DFT results

| Crystal | Space group | Case | Method | Remark | Result | experiment |
|---|---|---|---|---|---|---|
| Zn2SiO4 phase II | - | at 2.5 GPa | hybrid DFT (HSE06) | - | cell length a 7.009 Å; c-axis lattice parameter 6.447 Å; density 4.674 g/cm3; ⟨dNN⟩ 1.727 Å; minimum distance from Zn to its nearest neighbors 1.963 Å; longest Zn–neighbour distance in the first coordination sphere 1.966 Å | Zn2SiO4 (I-42d) at ambient pressure: a = 7.007, c = 6.464 Å (diffraction structure refinement); Zn2SiO4 (willemite, R-3) at ambient pressure: density = 3.9 g/cm³ |
| In4SiS4 | Cc | -2% uniaxial strain along [010] | DFT (PBEsol) | - | cell length a 13.73 Å; unit-cell edge length b 10.63 Å; c-axis lattice parameter 6.642 Å; density 4.663 g/cm3; ⟨dNN⟩ 2.441 Å; minimum distance from In to its nearest neighbors 2.746 Å | - |
| CrPd2 | P21/m | +2.4% biaxial strain in the (001) plane | DFT (PBEsol) | - | cell length a 3.850 Å; unit-cell edge length b 4.000 Å; c-axis lattice parameter 5.893 Å; density 10.24 g/cm3; ⟨dNN⟩ 2.638 Å; minimum distance from Pd to its nearest neighbors 2.634 Å | - |
| CaF2 | P6_3/mmc | at 4 GPa | hybrid DFT (HSE06) | - | cell length a 3.851 Å; c-axis lattice parameter 5.474 Å; density 3.688 g/cm3; ⟨dNN⟩ 2.352 Å; minimum distance from F to its nearest neighbors 2.223 Å; longest F–neighbour distance in the first coordination sphere 2.737 Å | CaF2 (cubic, Fm-3m) at ambient pressure: density = 3.18 g/cm³ (293 K) |
| MnSn2TaO8 | Immm | - | hybrid DFT (HSE06) | - | cell length a 6.592 Å; unit-cell edge length b 6.876 Å; c-axis lattice parameter 12.34 Å; density 7.143 g/cm3; ⟨dNN⟩ 1.979 Å | - |
| Pt2NiAl3 | P-4m2 | - | DFT (r2SCAN) | - | cell length a 4.065 Å; c-axis lattice parameter 5.971 Å; density 8.915 g/cm3; ⟨dNN⟩ 2.520 Å; minimum distance from Ni to its nearest neighbors 2.527 Å; longest Ni–neighbour distance in the first coordination sphere 2.527 Å | - |
| Zr5CdPb3 | P6_3/mcm | -0.5% biaxial strain in the (0001) plane | DFT (r2SCAN) | - | cell length a 8.834 Å; c-axis lattice parameter 6.016 Å; density 9.722 g/cm3; ⟨dNN⟩ 2.959 Å; minimum distance from Cd to its nearest neighbors 2.902 Å; longest Cd–neighbour distance in the first coordination sphere 3.008 Å | - |
| Mn2NiMoO6 | R3 | at 6 GPa | DFT (r2SCAN) | doubtful | cell length a 4.997 Å; c-axis lattice parameter 13.90 Å; density 5.973 g/cm3; ⟨dNN⟩ 1.947 Å; minimum distance from O to its nearest neighbors 1.897 Å; longest O–neighbour distance in the first coordination sphere 2.157 Å | - |
| Ti2Mo2CN | Imm2 | -4.5% biaxial strain in the (100) plane | DFT (r2SCAN) | - | cell length a 4.349 Å; unit-cell edge length b 4.080 Å; c-axis lattice parameter 8.120 Å; density 7.230 g/cm3; ⟨dNN⟩ 2.023 Å; minimum distance from Ti to its nearest neighbors 2.002 Å | - |
| Hf3Cu4SiGe | P-6 | - | DFT (r2SCAN) | - | cell length a 6.293 Å; c-axis lattice parameter 3.969 Å; density 10.86 g/cm3; ⟨dNN⟩ 2.483 Å | - |
| TaCoGe | F-43m | - | DFT (r2SCAN) | - | cell length a 5.664 Å; density 11.42 g/cm3; ⟨dNN⟩ 2.453 Å | - |
| ZrPd2Cu | I4/mmm | -1.5% biaxial strain in the (110) plane | DFT (r2SCAN) | - | cell length a 3.977 Å; c-axis lattice parameter 7.717 Å; density 10.01 g/cm3; ⟨dNN⟩ 2.771 Å; minimum distance from Zr to its nearest neighbors 2.771 Å; longest Zr–neighbour distance in the first coordination sphere 2.850 Å | - |
| Zn4InAlO7 | P6_3/mmc | - | DFT (r2SCAN) | - | cell length a 3.250 Å; c-axis lattice parameter 32.82 Å; density 5.699 g/cm3; ⟨dNN⟩ 1.955 Å; minimum distance from Zn to its nearest neighbors 1.961 Å; longest Zn–neighbour distance in the first coordination sphere 1.986 Å | a = 3.277, c = 32.72 Å ((1,4)-type) |
| La2Co2Ge | R-3m | - | DFT (r2SCAN) | - | cell length a 4.022 Å; c-axis lattice parameter 26.21 Å; density 6.352 g/cm3; ⟨dNN⟩ 2.588 Å | - |
| Pb2Sn2MgS5 | R3m | at 4 GPa | DFT (r2SCAN) | - | cell length a 3.977 Å; c-axis lattice parameter 49.66 Å; density 6.125 g/cm3; ⟨dNN⟩ 2.792 Å; minimum distance from S to its nearest neighbors 2.645 Å; longest S–neighbour distance in the first coordination sphere 2.943 Å | - |
| Lu2Br5 | P21/m | - | r²SCAN+D3(BJ) | - | cell length a 7.944 Å; unit-cell edge length b 3.806 Å; c-axis lattice parameter 13.03 Å; density 6.321 g/cm3; ⟨dNN⟩ 2.803 Å; lattice angle β of the conventional cell 91.46 ° | - |